First-principles data

## wurtz-stannite CdCu2S4Si
a calculation of effective masses (r2SCAN on HSE06+D3's structure, without spin-orbit coupling) results
VB1–VB2 splitting at the VBM: 0.15 eV

## GePdSr2 (space group No. 38)
r²SCAN results
mean atomic volume: 29.0 Å^3/atom

## BaPb3O4 (space group P-62c)
r²SCAN results
density: 8.13 g/cm3
E_hull (compound itself excluded from the hull): -9 meV per atom
E_coh per atom: 4.41 eV/atom

## C3Ta4 (space group No. 160)
r²SCAN results
E_form: -0.66 eV/atom

## NaP2S6Sc (space group No. 163)
r²SCAN results
energy of the next band above the CBM at the same k-point, relative to the CBM: 0.06 eV
minimum splitting between the top two valence bands near the VBM: 0.00 eV
hole effective mass in the lightest direction: 1.84 m_0
hole effective mass in the heaviest direction: 4.47 m_0
magnitude of the exchange splitting of the valence band edge: 0.00 eV
VB1–VB2 splitting at the VBM: 0.10 eV

## CLu2Mn2Si2 (space group No. 12)
r²SCAN results
maximum atomic magnetic moment μ_max: 2.23 μB
spontaneous magnetization: 0.00 T
abs((N_↑ − N_↓)/(N_↑ + N_↓)) at E_F: 0.00 %
lowest energy among non-FM spin configurations, referenced to FM: -79 meV per magnetic atom

## Mo3O12Y2 (space group No. 32)
r²SCAN results
mean atomic volume: 16.6 Å^3/atom
experiment: volume 16.54 Å³/atom (293 K, diffraction)

## Cu8S6Si (space group No. 31)
the study of doping limits (r2SCAN, against HSE06's band edges) results
n-type Fermi-level pinning position below the conduction band edge: 1.17 eV
E_F − E_V at the p-type doping limit: 0.09 eV
lesser of the p-type doping limit above E_V and the n-type doping limit below E_C: 0.09 eV

## CaCuSn3(131) surface (space group No. 65)
RPBE results
remark: on (131), N next to Ca, H to Ca and Cu
dissociative adsorption barrier of gas-phase NH3 (RPBE): 1.05 eV
RPBE energy barrier for NH3 dissociation from the molecularly adsorbed state: 1.71 eV
RPBE energy of the NH3 dissociation transition state relative to the gas-phase molecule and clean surface: 1.050 eV

## melilite-type MgO7Si2Sr2(101) surface
r²SCAN results
γ_surf: 1.07 J/m²

## Cu3Ti2(001) surface (space group No. 129)
r²SCAN results
E_ads(F) from r2SCAN: -1.475 eV

## CMn6NZn2 (space group No. 123)
r²SCAN results
minimum site-exchange energy of two unlike atoms: 1.46 eV

## AuAsTe (space group C2/m), (100) surface
the study of adsorption in HSE06 (starting from r2SCAN+rVV10's structures) results
HSE06-calculated hydrogen adsorption energy ΔE_H: 0.28 eV

## Mn2Se6Ti (space group No. 164)
r2SCAN+rVV10, for its lowest face results
γ_s: 0.18 J/m²
workfunction ϕ: 5.33 eV

## Pd7Ti3(001) surface (space group No. 123)
r²SCAN results
γ_surf: 1.70 J/m²

## BaRh2Zn3 (space group No. 63)
r2SCAN+rVV10, from the elastic constants results
polycrystalline longitudinal sound velocity: 3.97 km s⁻¹
shear-wave speed in the polycrystal: 1.80 km s⁻¹
Debye temperature θ_D calculated from elastic constants: 224 K

## Ni16Si7Ti6 (space group No. 225)
r²SCAN results
E_form: -0.72 eV/atom

## ferberite (FeWO4) (space group P2/c), (010) surface
r²SCAN results
ΔE_ads(H2O) with the XC functional of this run: -0.89 eV

## murdochite-type Ni6MnO8 (space group Fm-3m)
GGA-PBEsol results
modulus of elasticity in shear: 72 GPa
E: 191 GPa

## Ge2SiS6 (space group C2/c)
HSE06 results
calculated minimum direct band gap: 2.94 eV

## FeGe2LiO6 (space group No. 15), O interstitial
r2SCAN+U results
binding energy for single-O insertion: -1.76 eV
lattice volume expansion due to a single oxygen interstitial: 36.5 Å3
net spin moment change of the simulation cell after inserting one oxygen atom: 0.00 μB

## N2Ti4Zn (space group No. 194)
r²SCAN results
density: 5.28 g/cm3
E_hull (compound itself excluded from the hull): 74 meV per atom
E_coh per atom: 5.48 eV/atom
DOS at the Fermi level: 0.74 per eV per atom

## NTi3Zn2 (space group No. 213)
r2SCAN+rVV10 results
E_form: -0.87 eV/atom

## Co6FeMn5(010) surface (space group No. 65)
r²SCAN results
remark: on the MnFeCo2 side of (010), O next to Fe and Mn, H to Co and Fe
r2SCAN energy of H2O fragments coadsorbed on neighboring sites: -1.91 eV